With PET-MAD-S 1.6 (machine-learned potential), we obtain for PdAu4In (C2/m) a bulk modulus B0 of 116 GPa.

With HSE06 hybrid DFT, we obtain for a Cd₄HgS₄Te(010) slab (Cm) (6.3 Å slab) an average nearest-neighbor distance of 2.519 Å, an extent of the slab's atomic coordinates along the surface normal of 5.102 Å and a minimum nearest-neighbour distance of 2.450 Å.

With DFT (PBEsol), we obtain for β-CsPbBr₃ an atomic volume of 39.2 Å³/atom. In experiments on CsPbBr3 (Pnma), the volume is 39.83 Å³/atom (diffraction).

With PET-OMAD-S (machine-learned potential), we obtain for HgZn₂S₃ (Cmc2₁) an E_f of -0.60 eV per atom.

With r2SCAN meta-GGA, we obtain for a MgNbCo₂(110) slab (Fm-3m) (6.3 Å slab) a net spin moment of 0.45 μB/atom.

With EAM (force field), we obtain for a Ta₃W(0001) slab (R-3m) (3.8 Å slab) a γ_surf of 2.71 J/m2.

Calculations on substitutional Mo on the Ta site in TaVN (P3m1) (sublattice concentration 1/9) with r²SCAN+SOC yield a density of states N(E) averaged over approximately EF ± 0.4 eV of 0.548 states/eV per atom.

With PET-OMat-S (machine-learned potential), we obtain for Hf₃Zr₃FeSe₂ (P31m) an E_f of -0.59 eV per atom.

With HSE06 hybrid DFT, we obtain for substitutional Be on the Ru site in RuB₂ (Pmmn) (sublattice concentration 1/8) a ΔE_sub of 2.65 eV.

With PBEsol+DMFT, we obtain for ZrWMo₂S₈ (P-6m2) a largest persistent d-electron local moment in the paramagnet of 0.000 μB and a highest instantaneous on-site magnetic moment of the d electrons of 1.738 μB.

With HSE06 hybrid DFT, we obtain for a CsTlTeSe₂(010) slab (C2/m) (8.1 Å slab) a conduction band minimum below the vacuum level of 3.54 eV.

With r2SCAN meta-GGA, we obtain for substitutional Ti on the Nb site in HfTaNb (P3m1) (sublattice concentration 1/9) a density of states N(E) averaged over approximately EF ± 0.4 eV of 1.185 states/eV per atom.

Calculations on TiMoGe (Pnma) with PET-OMat-S (machine-learned potential) yield a θD from the mean sound velocity of 459.5 K.

Calculations on Cs2Cu2SSe (Amm2) with GW (G0W0@r²SCAN) yield a computed widest band gap in the vicinity of the Fermi level of 2.585 eV and a computed energy gap between occupied and unoccupied states of 2.585 eV.

With optB86b-vdW, we obtain for a CsRbIn₂O₂(010) slab (Cm) (7.1 Å slab) (remark: doubtful: it includes the strain energy of another functional's geometry) a γ_surf of 0.32 J/m2.

With DFT-LDA, we obtain for substitutional Ga on the In site in Sr₂Cu₃InGe₄ (P-4m2) (sublattice concentration 1/4) a density of states N(E) averaged over approximately EF ± 0.4 eV of 0.323 states/eV per atom.